At the r²SCAN level, a neutral Ni vacancy in CoNi (space group R-3m) (32-atom cell) shows an average outward breathing displacement of the defect's nearest neighbours of -0.030 Å and a largest displacement magnitude among host-lattice atoms of 0.034 Å.

According to r²SCAN, Si₈C₇Ge (space group Pm) has a N(E) within ~0.4 eV of EF of 0.070 states/eV per atom.

At the SevenNet-l3i5 (machine-learned potential) level, Hf2RuNi (space group Fm-3m) shows a volume of 17 Å³/atom.

According to r²SCAN, the (110) surface plane of PdNiSi₂ (space group Pmm2) (9.1 Å thick layer) has a work function of 4.8 eV.

According to PBE, the (11-20) surface of WMoN2 (space group P3m1) (4.4 Å film) has a work function of 3.6 eV.

According to PBE, the Te_{Se} defect (site 3 of 4) in NbMo₃Se₈ (space group Pmm2) (1-in-16 replacement) (remark: doubtful) has a N(E) within ~0.4 eV of EF of 0.281 states/eV per atom.

In the lab, Ga (α-Ga, Cmce) shows a work function of 4.35 eV. According to LDA, the (010) surface of Ga (space group Cmce) (3.9 Å film) has a work function of 4.2 eV.

According to rVV10, the V_{Fe}⁰ defect in iron tribromide (FeBr₃) (space group R3̄) (-2.4% biaxial (0001) strain, 32-atom supercell, Fe-rich conditions) has a formation energy E_f of 3.3 eV.

At the PBE level, Mo₃WPt₆Au₆ (space group I4mm) shows a crystallographic density Dx of 17.54 g/cc, an average nearest-neighbor distance of 2.786 Å, an a-axis lattice constant of 5.650 Å, a c lattice constant of 16.75 Å, an average distance from Mo to its 12 nearest neighbors of 2.884 Å and an average distance from W to its 12 nearest neighbors of 2.838 Å.

According to PBEsol, CoPtCu5 (space group Cm) has a magnetization M of 0.2 Bohr magnetons per atom.

At the r2SCAN+rVV10 level, the V_{Si}⁰ defect in stishovite (silicon(IV) oxide) (space group P4₂/mnm) (Si-rich limit, 24-atom supercell) (remark: doubtful: it includes the strain energy of another functional's geometry) shows a formation energy E_f of 15.1 eV.

Experimentally, WS2 (R3m) has an ionisation energy of 5.74 eV (film, 1 layer). According to HSE06@PBE, an atomically thin sheet of rhombohedral tungsten(IV) sulfide (4-layer-thick film) (remark: doubtful) has an ionisation energy of 5.1 eV.